Computed values

crystal; space group; system; experimental value; functional; remark; room-temperature resistivity [micro-ohm cm]
RuB (ruthenium monoboride); Immm, no. 71; -; -; DFT (PBEsol); -; 6
NbRhAl2; P4/mmm, no. 123; -; -; DFT (PBEsol); -; 12
Y3RuAl3Sn2; P-62m, no. 189; using the Sc3RuAl3Sn2 cell parameters; -; r2SCAN meta-GGA; -; 60
Mg2ScPd3; P4/mmm, no. 123; -; -; DFT (PBEsol); -; 8
TiTaAlN; P-6m2; -; -; r2SCAN meta-GGA; -; 26
ZrV2Al2; P4/mbm, no. 127; -; -; DFT (PBEsol); -; 43
MgCuAl; I4mm, no. 107; using the MgZnAl cell parameters; -; DFT (PBEsol); -; 10
TiCuZn; P4mm, no. 99; -; -; DFT (PBEsol); -; 24
MoNb5N6; P-6m2, no. 187; -; -; DFT (PBEsol); -; 30
ScVB4; P6/mmm; -; -; r2SCAN meta-GGA; -; 11
CaMoB4; P6/mmm, no. 191; -; -; r2SCAN meta-GGA; doubtful: two programs disagree under PBEsol; 15
LaPt2Si; R-3m; -; -; DFT (PBEsol); -; 16
YRhP; P-62m, no. 189; -; -; DFT (PBEsol); -; 136
Zr2NbIr; Ama2, no. 40; -; -; r2SCAN meta-GGA; -; 81
ZrRuAuZn; Pmmm, no. 47; -; -; r2SCAN meta-GGA; -; 23
NbTiMo4; Cmm2; -; -; DFT (PBEsol); -; 13
Ti4CAs2N; P-3m1, no. 164; -; -; DFT (PBEsol); -; 39
Ba4ZnIn; P4/mmm, no. 123; -; -; DFT (PBEsol); -; 51
hexagonal tantalum disilicide; -; -; resistivity 38 μΩ cm (CrSi2 type); DFT (PBEsol); -; 32
AgCu2Sn; I-4m2, no. 119; using the AgCu2Al cell parameters; -; r2SCAN meta-GGA; -; 4
CaAuZn2Sn; I4mm, no. 107; -; -; r2SCAN meta-GGA; -; 20
Ga4N3As; P3m1; +1.5% biaxial strain in the (10-10) plane; -; r2SCAN meta-GGA; -; 28
NiZnAl4; I41/amd, no. 141; -; -; DFT (PBEsol); -; 6
Hf4AuGa; I422, no. 97; -; -; r2SCAN meta-GGA; doubtful; 111
NbTi2InB; P4/mmm, no. 123; using the HfTi2InB cell parameters; -; r2SCAN meta-GGA; -; 83
TiNbAlC; P-3m1, no. 164; -; TiNbAlC (P63/mmc): resistivity 78 μΩ cm (300 K); r2SCAN meta-GGA; -; 20
Mo3Ru2Cu; P4/mmm, no. 123; -; -; DFT (PBEsol); -; 18
AuPd; Pmmn, no. 59; -; AuPd (alloy, Fm-3m): resistivity 23.53 μΩ cm (293 K, recommended value from a critical evaluation of measurements); DFT (PBEsol); -; 4
Ta2V2CN; Pm, no. 6; -; -; r2SCAN meta-GGA; -; 23
WMoRu5Ag; Amm2, no. 38; -; -; DFT (PBEsol); -; 29
Sr2AgZn; P4/mmm, no. 123; -; -; r2SCAN meta-GGA; -; 25
Pd5CdP; P4/mmm, no. 123; using the Pd5GaP cell parameters; -; DFT (PBEsol); -; 10